First-principles data

Calculations on Gd₃Co₂Zn (space group P4/mmm) (at the lattice parameters of Lu₃Co₂Zn) with PBEsol yield an elastic constant C13 of 87.26 GPa, an elastic constant C33 of 145.9 GPa, an elastic constant C44 of 36.18 GPa, a largest spin moment on one atom of 7.033 μB, a Poisson's ratio (Hill average) of 0.354 and a longitudinal speed of sound in a polycrystal of 3.960 km/s. With HSE06, we obtain for Co₆Ge₅Al (space group Cmmm) (remark: doubtful: it includes the strain energy of another functional's geometry) a formation energy of -0.1 eV/atom. Calculations on La₃CuTiSe₇ (space group P6₃) with PET-OMat-S (machine-learned potential) yield an elastic constant C44 of 23.15 GPa, a Poisson's ratio (Hill average) of 0.296, a longitudinal speed of sound in a polycrystal of 3.784 km/s, a transverse speed of sound in a polycrystal of 2.037 km/s and an elastic Debye temperature of 228.2 K. With vdW-DF-C09, we obtain for Sn2CuO3 (space group P21/m) a density of states within about 0.4 eV of the Fermi level of 0.253 states/eV per atom and a largest spin moment on one atom of 0.001 μB. Calculations on Ru₆Al₅Ge (space group Cmmm) with mBEEF yield a density of states within about 0.4 eV of the Fermi level of 0.636 states/eV per atom. Calculations on Mo₃ReSe₄Te₄ (space group Pm) (+0.5% [010] uniaxial strain) with r²SCAN+rVV10 yield a lattice constant a of 5.959 Å, a lattice constant b of 3.400 Å, a lattice constant c of 13.67 Å, a density of 7.798 g/cm³, a mean distance to the nearest neighbour of 2.593 Å and a shortest distance from Te to its first shell of neighbours of 2.708 Å. With HSE06+D3(BJ), we obtain for C₁₀H₈Br₂Fe (space group P2₁) a volume of 12 Å³/atom. Measurements on it find a volume of 11.53 Å³/atom (100 K, diffraction). Calculations on Co₂PtCu₄ (space group P1) with PBEsol yield a density of states within about 0.2 eV of the Fermi level of 0.837 states/eV per atom, a spin polarisation near the Fermi level of -61.46 % and a largest spin moment on one atom of 1.611 μB. With LAK, we obtain for Au₃AgSn₄ (space group R3) (remark: doubtful: it relaxed to a cell whose proportions differ from the given one's by over 8%) a density of states within about 0.2 eV of the Fermi level of 0.464 states/eV per atom. With r2SCAN, we obtain for LiAgHgSiSe₄ (space group Pc) (remark: doubtful: it includes the strain energy of another functional's geometry) a formation energy of -0.6 eV/atom. With HSE06, we obtain for MgLa2SnO6 (space group R-3) (remark: doubtful) a hole mass (harmonic mean over directions) of 1.572 m_e. With r²SCAN+D3(BJ), we obtain for C₅H₅Br₅ (space group P2₁/c) a lowest optical phonon at the zone centre (negative if imaginary) of 23.28 cm⁻¹. With r2SCAN, we obtain for Lu5Se4S (space group I4/mmm) a lattice constant a of 3.894 Å, a lattice constant c of 28.50 Å, a density of 9.393 g/cm³ and a mean distance to the nearest neighbour of 2.720 Å. With r2SCAN, we obtain for ScTe₂ (space group Immm) (+1.5% [010] uniaxial strain) a longest distance from Sc to its first shell of neighbours of 3.227 Å and a mean transverse strain of -0.325 %. Calculations on TiVRh (space group P2/c) (10 GPa) with r2SCAN yield a lattice constant a of 5.986 Å, a lattice constant b of 6.058 Å, a lattice constant c of 9.544 Å, a density of 8.166 g/cm³, a mean distance to the nearest neighbour of 2.511 Å and a shortest distance from Ti to its first shell of neighbours of 2.516 Å. With PBEsol, we obtain for IrCu₄Ag₄ (space group I4/mmm) (remark: without LO-TO splitting) a highest zone-center phonon of 220 cm-1.